double perovskite Ba2InSbO6 by G0W0 from r2SCAN (with r2SCAN's spin-orbit coupling added) → computed ΔEg (direct minus fundamental, SOC-corrected G0W0) 0.00 eV
Na2LiTaS4 [I-42m] by r²SCAN → cell volume per atom 22 Å³ per atom
CoVO4 [Cmmm] by r²SCAN (remark: the magnetic order is undecided) → absolute spin polarisation at the Fermi level 27 %
Zr3Ge [Pm-3n] by PBEsol → ω_log 13.9 meV, clean-limit London penetration depth 68 nm, intrinsic coherence length ξ0 16 nm, superconducting gap anisotropy on the Fermi surface 45 %, electron–phonon coupling constant times mean square phonon energy 258 meV², thermodynamic critical field μ₀H_c(T = 0 K) 224 mT
Ta2WB2 [P4/mbm] by r²SCAN → enthalpy of formation -0.7 eV per atom
Na2CaCdAs2 [Pmc21] by r²SCAN → ρ_calc 4.09 g cm⁻³, E_compound − E_competing phases -50 meV/atom, cohesive energy of the solid 2.67 eV per atom
Li3Ag2H3 [I4/mmm] by vdW-DF3-opt2 → cell volume per atom 10 Å³ per atom
Ba3CaTi4O12 [Pmm2] by r²SCAN → ρ_calc 5.47 g cm⁻³, cohesive energy of the solid 6.45 eV per atom
antiperovskite Ca3SbN by r2SCAN+rVV10 → cell volume per atom 23 Å³ per atom [expt.: volume = 22.87 Å³/atom (diffraction)]
CsIn(SeO3)2 [R-3m] by HSE06 → computed Eg 5.2 eV
Li4BaCu2 [P4/mmm] by r²SCAN → cell volume per atom 21 Å³ per atom
Cd3(BO3)As [R3c] by r²SCAN → ρ_calc 6.36 g cm⁻³, E_compound − E_competing phases 65 meV/atom, cohesive energy of the solid 3.91 eV per atom
Li2GeO3 (lithium metagermanate) [Cmc2_1] by r²SCAN → maximum thickness-extensional electromechanical coupling k_t² 11.3 %, largest d33 over all crystal orientations 11.0 pC/N, highest longitudinal piezoelectric stress constant 1.09 C m⁻², maximum piezoelectric voltage constant g33 135.5 mV m/N, hydrostatic piezoelectric coefficient dh 1.3 pC/N, max. piezoelectric shear coefficient d_shear 13.7 pC/N
CaAuSi [P6_3/mmc] by r2SCAN+rVV10 → highest magnetic moment on any atom 0.09 μB, saturation magnetic polarisation Js 0.06 T, absolute spin polarisation at the Fermi level 14 %, energy by which FM order is favored over the best competing order 7 meV per magnetic atom
Bi2Te3 (bismuth telluride) [R-3m] by HSE06+D3 → cell volume per atom 32 Å³ per atom [expt.: volume = 33.95 Å³/atom (diffraction)]
BeTe (beryllium telluride) [P6_3mc] by PBEsol, with HSE06's band energies → basal-plane hole mobility (tetragonal, trigonal or hexagonal crystal) 750 cm2/V·s, acoustic-phonon share of the inverse hole mobility 1/μh (nearest 5%) 20 %
Na2Sr2TeS4 [C2/m] by r2SCAN, of the electrons alone, at long wavelengths → refractive index 2.302, birefringence Δn 0.567
KLi3TiS4 [P-43m] by GW (G0W0 from r2SCAN) → computed Eg 5.0 eV
ZrIn3 [Pm-3m] by phonons alone in r2SCAN, at 300 K → r2SCAN electron mean free path at room temperature 5.5 nm
Ni2ScSbO6 [R3] by r2SCAN+U → enthalpy of formation -2.1 eV per atom
SiI2 (silicon diiodide) [Pnma] by optB86b-vdW → cell volume per atom 37 Å³ per atom
AgNbO3 (silver niobate) [R3c] by HSE06 → computed Eg (direct) 3.57 eV [expt.: AgNbO3 (Pbcm): band gap = 2.8 eV (polycrystal, UV-vis absorption)]
inverse spinel magnesium orthostannate [Imma] by r²SCAN → ρ_calc 4.76 g cm⁻³, E_compound − E_competing phases 10 meV/atom, cohesive energy of the solid 5.08 eV per atom [expt.: Mg2SnO4 (spinel, Fd-3m): density = 4.864 g/cm³ (X-ray density)]
TaNbS [P4/nmm] by r²SCAN → cell volume per atom 17 Å³ per atom
LiMg2Ni2Sb2 [R3m] by r²SCAN → cell volume per atom 17 Å³ per atom
LiRh2Si2 [I4/mmm] by r²SCAN → net spin moment 0.0 μB/atom
Mg3CuZn5 [P-3m1] by r²SCAN → enthalpy of formation -0.2 eV per atom
Mn2TlAsSe [I4mm] by r²SCAN → net spin moment 0.0 μB/atom
PdTl [P6/mmm] by PBEsol → ρph(300 K) along the most conductive axis 6.09 μΩ·cm, electrical resistivity anisotropy ratio (max/min) 6.06, phonon contribution to the electrical resistivity at 77 K (Ziman formula) 2.94 μΩ·cm, temperature coefficient of the phonon-limited resistivity at room temperature 0.34 % per K, electron momentum relaxation time at room temperature (Drude model) 12.8 fs, DFT-PBEsol intraband plasma frequency 5.28 eV
LaSiH [Cmcm] by r2SCAN+rVV10 → cell volume per atom 18 Å³ per atom
Na2Li4Br3Cl3 [P4mm] by r²SCAN → net spin moment 0.0 μB/atom
Y2Cu2In [P4/mbm] by r²SCAN → net spin moment 0.0 μB/atom